Simulation summary

NaHgF$_{3}$ (space group R3c) was studied in PET-MAD-S 1.6 (machine-learned potential), where its V/N equals 14.6 Å^3/atom. SrAg2SeTe (space group P3m1) (+3% biaxial strain in the (10-10) plane) was studied in PET-OMAD-S (machine-learned potential), where its V/N equals 26.7 Å^3/atom. Within r2SCAN+rVV10, SnIn4Te7 (space group P-3m1) is found to have a V/N of 31.5 Å^3/atom. Cu$_{2}$CdHfSe$_{4}$ (space group Ama2) was studied in GGA-PBEsol, where its V/N equals 23.9 Å^3/atom. Ag$_{9}$Al$_{5}$Si (space group R3) was studied in r2SCAN+rVV10, where its V/N equals 17.6 Å^3/atom. Within HSE, Pd2AuIn (space group P4/mmm) is found to have a V/N of 16.6 Å^3/atom. Ta$_{2}$W$_{5}$ (space group C2/m) (under biaxial strain of +2% in the (001) plane) was studied in CHGNet 0.3.0 (machine-learned potential), where its V/N equals 16.8 Å^3/atom. Sc$_{4}$Co$_{3}$ (space group R$\bar{3}$m) was studied in r²SCAN, where its V/N equals 16.7 Å^3/atom. Within CHGNet 0.3.0 (machine-learned potential), Np (space group Im-3m) is found to have a V/N of 17.8 Å^3/atom. When Np (Pnma) is measured, the volume is 19.22 Å³/atom (diffraction). K$_{2}$HfHF$_{5}$ (space group Amm2) (pressurized to 4 GPa) was studied in GGA-PBEsol, where its V/N equals 12.4 Å^3/atom. MnMoP$_{2}$ (space group P6$_{3}$/mmc) was studied in r²SCAN (remark: doubtful), where its V/N equals 13.8 Å^3/atom. CsKSeF$_{6}$ (space group P312) was studied in SevenNet-l3i5 (machine-learned potential), where its V/N equals 23.1 Å^3/atom. Cd$_{3}$BeSSe$_{3}$ (space group P3m1) was studied in WC, where its V/N equals 24.5 Å^3/atom. RhAuCd$_{2}$In$_{2}$ (space group P4/mmm) was studied in HSE12s, where its V/N equals 22.4 Å^3/atom. Ag$_{12}$CuIn$_{3}$ (space group P4/mmm) (ε_[110] = +1.2%, uniaxial) was studied in GGA-PBEsol, where its V/N equals 17.2 Å^3/atom. CoNi$_{5}$Cu$_{10}$ (space group Cmmm) was studied in r²SCAN, where its V/N equals 11.1 Å^3/atom. Within GGA-PBEsol, Pd$_{2}$Ni (space group I4/mmm) (collinear AFM, moments changing sign from one (101) plane to the next) is found to have a V/N of 13.3 Å^3/atom. Within PET-OMAD-S+D3(BJ) (machine-learned potential), ordered Mg$_{0.4}$Cd$_{0.4}$Zn$_{0.2}$S (space group P1) (P1 configuration, 50% heteroatomic pairs) is found to have a V/N of 22.0 Å^3/atom. ordered Cs$_{0.5}$Na$_{0.5}$O$_{4}$Br$_{0.5}$Cl$_{0.5}$ (space group R3m) was studied in HSE, where its V/N equals 16.9 Å^3/atom. Sc$_{2}$Pt$_{8}$Bi (space group P4/mmm) was studied in GGA-PBEsol, where its V/N equals 16.9 Å^3/atom. Within PET-MAD-S 1.6 (machine-learned potential), ScNi$_{2}$Pt$_{2}$Au (space group Imm2) (under biaxial strain of +2.4% in the (001) plane) is found to have a V/N of 15.4 Å^3/atom. cubic perovskite strontium hafnate (starting from the Pm-3m structure) was studied in GGA-PBEsol, where its V/N equals 13.7 Å^3/atom. Within GFN1-xTB (tight binding), Cu6Pb (space group R-3m) (remark: doubtful: it relaxed to a cell whose proportions differ from the given one's by over 8%) is found to have a V/N of 15.9 Å^3/atom. Within PET-OMAD-S (machine-learned potential), scrutinyite (lead dioxide) (ε_[001] = +1.6%, uniaxial) is found to have a V/N of 13.9 Å^3/atom. In the lab, unstrained PbO2 (Pbcn) shows a volume of 13.49 Å³/atom (diffraction).